DFT results

formula; symmetry; theory; result; lab value
RbYS2; R-3m; GW (G0W0 from r2SCAN); theoretical band gap 4.1 eV; RbYS2 (R-3m): band gap = 4.04 eV (doped, band edge in photoluminescence excitation)
cobalt(II) chromate (CoCrO4); I-4; r2SCAN+U; "maximum local magnetic moment 2.46 Bohr magnetons; μ_0M_s 0.00 T; E(lowest non-FM order) − E(FM) -8.4 meV per magnetic atom"; -
FeK3S3; C2/m; r2SCAN; "calculated density 2.26 g/cc; decomposition energy ΔEd (compound minus competing phases) -24 meV per atom; cohesive energy of the solid 3.50 eV/atom"; -
vacancy-ordered double perovskite rubidium hexabromopalladate; -; optB86b-vdW; E_f -1.0 eV/atom; -
Cr2O6Ru; Cmmm; PBE; "maximum local magnetic moment 1.75 Bohr magnetons; μ_0M_s 0.32 T; magnitude of the spin polarization at the Fermi level 52 %"; -
CsAgSe; P4/nmm; HSE06; theoretical minimum vertical gap between the valence and conduction bands 1.67 eV; -
Ge2NiPd; Pmc21; r2SCAN; bulk modulus B 143 GPa; -
CClN3Sr3; P3m1; r2SCAN; net magnetization 0.0 μB/atom; -
La3N7Re2; I4/mmm; r2SCAN; E_f -0.7 eV/atom; -
NdSbTe; P4/nmm; r2SCAN+rVV10; "calculated density 7.31 g/cc; decomposition energy ΔEd (compound minus competing phases) -95 meV per atom; density of states at the Fermi energy 0.22 per eV per atom"; -
barium gadolinium niobate (Ba2GdNbO6); I4/m; PBE; E_f -3.1 eV/atom; -
B8CrMo; P2/m; r2SCAN; "shear modulus 257 GPa; Young's modulus of elasticity 579 GPa"; -